Simulation summary

## half-Heusler NiLuSb in F-43m
PBEsol results
remark: doubtful: the gap is so narrow that the bands may be inverted
average electron effective mass: 0.70 m0

## Ga2AlF9 in P-3m1
PBEsol results
volume: 12.9 A^3/atom

## CoW in P-6m2, (11-20) face, 8.1 Å thin film
PBE results
remark: doubtful
E_vac − E_F: 4.18 eV

## zinc-blende cuprous chloride
PBE results
ΔE_f: -0.42 eV atom⁻¹
experimental value: formation enthalpy = -134 kJ/mol, or -0.694 eV/atom (298.15 K)

## Ga3Pt2 in P-3m1, (0001) face, 15.7 Å thin film
PBEsol results
remark: doubtful
density of states N(E) averaged over approximately E_F ± 0.2 eV: 0.223 states/eV per atom

## MoSeTe in P-3m1, nanosheet, layer count 3
HSE06@PBE results
remark: doubtful
VBM depth below vacuum: 4.28 eV

## zinc-blende gallium antimonide in F-43m, (110) face, 10.8 Å thin film
r²SCAN results
E_surf: 0.57 J/m2

## LiAlO2 in P41212, Mg substituting for Li, 25% Mg
PBEsol results
calculated largest gap near E_F: 3.845 eV
calculated energy separation between the highest filled and lowest empty states: 0.000 eV

## Zr2Fe in I4/mcm, neutral Fe-on-Zr antisite, 24-atom cell
PBEsol results
density of states N(E) averaged over approximately E_F ± 0.4 eV: 1.127 states/eV per atom
spin polarization P close to the Fermi level: -3.45 %
net μ_spin per cell: 2.895 μB
largest on-site spin moment: 2.447 μB

## Ge3C in P3m1, (11-20) face, 7.3 Å thin film
LDA results
conduction band minimum below the vacuum level: 4.23 eV

## In2Sr, (10-10)-oriented film, about 9 Å thick, with bismuth in place of the outermost indium
PBEsol results
E_vac − E_F: 4.06 eV

## cubic CsPbF3 in Pm-3m
PBEsol results
unit-cell edge length a: 4.805 Å
mass density: 5.945 g/cm3
avg. NN distance r_NN: 2.601 Å
avg. distance from Pb to its 6 NNs: 2.402 Å
experimental value: a = 4.775 Å (diffraction), density = 6 g/cm³

## ST12 germanium, (001) face, H-passivated thin film, t = 9.0 Å
PBE results
conduction band minimum below the vacuum level: 3.82 eV

## Pt3Pd3Fe2 in Fmm2
LDA results
density of states N(E) averaged over approximately E_F ± 0.4 eV: 1.011 states/eV per atom
spin polarization P close to the Fermi level: -16.49 %
largest on-site spin moment: 3.131 μB

## thortveitite (scandium disilicate), (110) face, 5.1 Å thin film
PBE results
avg. NN distance r_NN: 1.717 Å
film thickness (nucleus to nucleus): 4.050 Å
shortest interatomic distance: 1.637 Å

## InGa2AlO6 in R3, neutral Al-on-Ga antisite (site 1 of 2), 40-atom cell
BLYP results
calculated largest gap near E_F: 2.755 eV
calculated energy separation between the highest filled and lowest empty states: 2.755 eV